First-principles data

crystal & space group & system & method & remark & result & measured \\
\hline
Fe6PbSi & R-3m & - & WC & - & density of states within about 0.2 eV of the Fermi level 0.822 states/eV per atom; spin polarisation near the Fermi level -13.26 %; largest spin moment on one atom 2.443 μB & - \\
cubic Ba2FePtO6 & Fm-3m & +0.8% biaxial strain in the (110) plane & PBEsol & - & density of states within about 0.2 eV of the Fermi level 0.474 states/eV per atom; spin polarisation near the Fermi level -12.87 %; largest spin moment on one atom 3.431 μB; energy relative to the unstrained cell 1.205 meV/atom; mean in-plane stress, positive in tension 2.158 GPa & - \\
rhombohedral Ti2VMo2 & R-3m & - & r2SCAN & - & density of states within about 0.2 eV of the Fermi level 1.234 states/eV per atom & - \\
UAu2 & P6/mmm & - & PBEsol & not the ground state & density of states within about 0.2 eV of the Fermi level 1.695 states/eV per atom; mean Fermi velocity 1.828 10⁵ m/s; spin polarisation near the Fermi level 71.46 %; largest spin moment on one atom 1.871 μB & ordered moment 1 μB (for U, 2 K, magnetometry and neutron diffraction) \\
tetragonal Ta5Mn4Ni & P4/mmm & - & HSE06 & - & density of states within about 0.2 eV of the Fermi level 0.367 states/eV per atom & - \\
tetragonal ThPb & I41/amd & - & PBEsol & - & density of states within about 0.2 eV of the Fermi level 0.971 states/eV per atom; mean Fermi velocity 3.987 10⁵ m/s; energy relative to the P4/mmm structure 51.53 meV/atom & - \\
tetragonal La2HfRh4Ge3 & P-4m2 & - & BEEF-vdW & - & density of states within about 0.2 eV of the Fermi level 0.540 states/eV per atom & - \\
rhombohedral Ag2Au5 & R-3m & - & AM05 & - & density of states within about 0.2 eV of the Fermi level 0.271 states/eV per atom & - \\
trigonal Nb2Mn & P-3m1 & - & HSE06 & - & density of states within about 0.2 eV of the Fermi level 0.500 states/eV per atom & - \\
WAlO4 & Cmmm & +1.5% uniaxial strain along [010] & vdW-DF-cx & - & density of states within about 0.2 eV of the Fermi level 0.224 states/eV per atom & - \\
tetragonal Sc5IrIn4 & P4/mmm & +1% biaxial strain in the (001) plane & LDA (VWN) & - & density of states within about 0.2 eV of the Fermi level 0.811 states/eV per atom & - \\
hexagonal Cu6InSn & P-6m2 & - & LAK & - & density of states within about 0.2 eV of the Fermi level 0.296 states/eV per atom & - \\
Sc2Cu2Al2InSn & Cmmm & - & LDA & - & density of states within about 0.2 eV of the Fermi level 0.466 states/eV per atom & - \\
monoclinic Mg2Ni2Ga3 & C2/m & - & r2SCAN & - & density of states within about 0.2 eV of the Fermi level 0.282 states/eV per atom & - \\
VNi7 & P-6m2 & - & PBEsol & doubtful: the average over energy may be far from the value at the Fermi level itself, and can even change the other way & density of states within about 0.2 eV of the Fermi level 1.603 states/eV per atom & - \\
MnFe & P6mm & - & HISS & - & density of states within about 0.2 eV of the Fermi level 0.315 states/eV per atom; spin polarisation near the Fermi level -33.32 %; largest spin moment on one atom 4.041 μB & - \\
Laves phase RbBi2 & - & - & PBEsol & doubtful: the k-mesh, or the interpolation on it, may be too coarse & density of states within about 0.2 eV of the Fermi level 0.308 states/eV per atom & - \\
cubic AgTlVF6 & F-43m & -4.5% biaxial strain in the (111) plane, other dimensions held & r2SCAN & doubtful: the run may have ended in a false, metastable or unconverged electronic or spin state & density of states within about 0.2 eV of the Fermi level 0.911 states/eV per atom; energy relative to the unstrained cell 28.21 meV/atom & - \\
tetragonal Cr5Ir & P4/mmm & -1.5% biaxial strain in the (001) plane & OFR2 & doubtful & density of states within about 0.2 eV of the Fermi level 0.805 states/eV per atom; spin polarisation near the Fermi level 17.67 %; largest spin moment on one atom 1.214 μB & - \\
Zn2InAs2 & I4/mmm & - & LDA & - & density of states within about 0.2 eV of the Fermi level 0.332 states/eV per atom & - \\
Cd2OTe & I-42d & -0.75% biaxial strain in the (100) plane & PBEsol & - & density of states within about 0.2 eV of the Fermi level 0.140 states/eV per atom; energy relative to the unstrained cell 0.365 meV/atom; mean in-plane stress, positive in tension -0.314 GPa & - \\
monoclinic Co4Pd3Pt2 & C2/m & on the lattice of Co4Pd3Ni2 & PBEsol & - & density of states within about 0.2 eV of the Fermi level 0.937 states/eV per atom; spin polarisation near the Fermi level -51.48 %; largest spin moment on one atom 1.821 μB & - \\
tetragonal MnCoZn2 & I4/mmm & at 3 GPa & r2SCAN+rVV10 & - & density of states within about 0.2 eV of the Fermi level 0.268 states/eV per atom; mean Fermi velocity 7.180 10⁵ m/s; spin polarisation near the Fermi level -9.53 %; largest spin moment on one atom 3.624 μB & - \\
trigonal Pd2AuTe6 & P-31m & +1.2% biaxial strain in the (0001) plane & r2SCAN-L & - & density of states within about 0.2 eV of the Fermi level 0.540 states/eV per atom & - \\
tetragonal RuCo4 & I4/m & - & rVV10+SOC & - & density of states within about 0.2 eV of the Fermi level 1.437 states/eV per atom; largest spin moment on one atom 0.834 μB; largest orbital moment on one atom, in size 0.035 μB & - \\
cubic V3W5 & Im-3m & +2.4% uniaxial strain along [111], other dimensions held & MS-B86bl & - & density of states within about 0.2 eV of the Fermi level 0.573 states/eV per atom & - \\
trigonal Ta2WS2Se4 & P3m1 & - & TPSS & - & density of states within about 0.2 eV of the Fermi level 0.529 states/eV per atom & - \\
monoclinic V5Se2S2 & C2/m & +3.6% biaxial strain in the (001) plane, other dimensions held & r2SCAN & - & density of states within about 0.2 eV of the Fermi level 0.722 states/eV per atom; energy relative to the unstrained cell 31.78 meV/atom; mean in-plane stress, positive in tension 8.365 GPa & - \\
CeNi & Cmcm & - & MGGAC & - & density of states within about 0.2 eV of the Fermi level 2.010 states/eV per atom; mean Fermi velocity 1.716 10⁵ m/s & - \\
trigonal Cr4Zn2CO & P-3m1 & - & r2SCAN & not the ground state; doubtful & density of states within about 0.2 eV of the Fermi level 0.868 states/eV per atom; shear modulus (Hill average) 121.6 GPa; Young's modulus (Hill average) 302.1 GPa; elastic constant C11 346.4 GPa; elastic constant C12 87.59 GPa; elastic constant C13 131.0 GPa & - \\
orthorhombic W2NiAg & Pmm2 & at 4 GPa & BEEF-vdW & - & density of states within about 0.2 eV of the Fermi level 0.725 states/eV per atom; mean Fermi velocity 3.561 10⁵ m/s & - \\
HfTiNi4Si4 & Cmmm & - & r2SCAN & - & density of states within about 0.2 eV of the Fermi level 0.660 states/eV per atom & - \\